Computed values

titanium monosulfide (P6̄m2, #187), (112̄0) slab, 8.2 Å film
functional: optB88-vdW
density of states within about 0.2 eV of the Fermi level: 0.832 states/eV per atom

Nb1 O4 V1 (I4₁md, #109), point defect W_Nb, 16.7% W
functional: PBEsol
density of states within about 0.4 eV of the Fermi level: 0.427 states/eV per atom
spin polarisation near the Fermi level: 59.25 %
net spin moment of the cell: 12.83 μB
largest spin moment on one atom: 1.352 μB

Ge1 N8 Si5 (F4̄3m, #216), neutral point defect Va_N (next to 4 Si), 28-atom cell, from the pure elements
functional: PET-OMat-S (machine-learned potential)
defect formation energy: 4.1 eV

Bi1 Sb1 Se1 Te2 (C2/m, #12)
functional: PBE+D3(BJ)
energy of formation: -0.2 eV/atom

TiAl2 (Cmmm), (010) surface, 12.2 Å film
functional: revPBE
density of states within about 0.2 eV of the Fermi level: 0.471 states/eV per atom

magnesium diboride (Cmmm, #65)
functional: PBE
density of states within about 0.4 eV of the Fermi level: 0.226 states/eV per atom
Drude plasma energy (mean over directions): 7.002 eV
resistivity times mean free path, ρλ (mean over directions): 9.185 10⁻¹⁶ Ω m²
expt.: MgB2 (P6/mmm): plasma energy = 6.3 eV (in the basal plane, 295 K, ellipsometry and reflectivity)

C1 Ge1 Si2 (P4̄m2, #115), (100) slab, 5.2 Å film
functional: PBEsol
density of states within about 0.2 eV of the Fermi level: 0.375 states/eV per atom

2H-zinc selenide, (101̄0) slab, 6.9 Å film
functional: r²SCAN
surface energy: 0.4 J/m2
expt.: ZnSe (F-43m): surface energy = 0.6 J/m² ((110) face, fracture energy, fracture experiments)

akimotoite (magnesium metasilicate) (R3̄, #148), (101̄1) slab, 3.9 Å film
functional: PBE
remark: doubtful: it includes the strain energy of another functional's geometry
surface energy: 1.4 J/m2

Co, (0001) film, about 10 Å thick, with Pd for the outermost Co
functional: PBEsol
density of states within about 0.2 eV of the Fermi level: 1.065 states/eV per atom
spin polarisation near the Fermi level: -65.03 %
largest spin moment on one atom: 1.784 μB

In2 Ir1 (Fddd, #70)
functional: PBE
lattice constant a: 5.412 Å
lattice constant b: 9.945 Å
lattice constant c: 18.31 Å
density: 11.37 g/cm³
mean distance to the nearest neighbour: 2.765 Å
shortest distance between two atoms: 2.732 Å

niobium disulfide (P6₃/mmc, #194), nanosheet, 3 layers
functional: LDA (VWN)
density of states within about 0.2 eV of the Fermi level: 0.832 states/eV per atom

Hg1 Pb4 Pt1 (I422, #97), (100) slab, 7.6 Å film
functional: revPBE
density of states within about 0.2 eV of the Fermi level: 0.507 states/eV per atom

Bi1 Sb1 Se2 Te1, nanosheet
functional: PBE
energy of mixing from BiSbTe3 and BiSbSe3 as such sheets: 14.84 meV/atom

Ta2AsP (Imm2), neutral Ta vacancy (next to 4 As and 2 P), 36-atom cell, from the pure elements
functional: PBE
defect formation energy: 3.4 eV

CuAu-ordered Ga2AsSb (P-4m2), neutral Ga-on-Sb antisite, under +2.4% of biaxial strain in the (001) plane, 32-atom cell, from the pure elements
functional: PET-OMat-S (machine-learned potential)
defect formation energy: 1.1 eV

AlN (F-43m), P substituting for N, 1 in 27
functional: HSE06+D3(BJ)-ATM
computed widest gap near the Fermi level: 3.334 eV
computed gap between filled and empty levels: 3.334 eV
expt.: undoped AlN (zincblende, F-43m): band gap = 5.4 eV (indirect)

As1 Fe2 I1 (P4mm, #99), nanosheet, 1 layer
functional: HSEsol
remark: doubtful: this k-mesh is coarse for a metal
work function: 5.4 eV

chalcopyrite silver aluminum sulfide
functional: HSE06@PBE
computed widest gap near the Fermi level: 3.110 eV
computed gap between filled and empty levels: 3.110 eV
expt.: band gap = 3.13 eV (chalcopyrite)

cubic strontium fluoride, (110) slab, 8.2 Å film
functional: PBE
ionization energy: 6.1 eV
expt.: SrF2 (Fm-3m): ionisation energy = 10.96 eV (printed as work function, Fermi energy plus half the gap)

C4 Ge3 Si7 (Imm2, #44)
functional: rSCAN
density of states within about 0.4 eV of the Fermi level: 0.102 states/eV per atom

Ge2 Si5 Sn1 (Amm2, #38)
functional: GFN1-xTB (tight binding)
volume: 24 Å³/atom

Ge1 Si1 (Pmma, #51), (100) slab, 9.9 Å film, hydrogen-capped
functional: LDA
electron affinity: 3.7 eV

Mo1 S2 Se2 Ta1 (Pm, #6), nanosheet, 1 layer
functional: rev-vdW-DF2
density of states within about 0.2 eV of the Fermi level: 0.625 states/eV per atom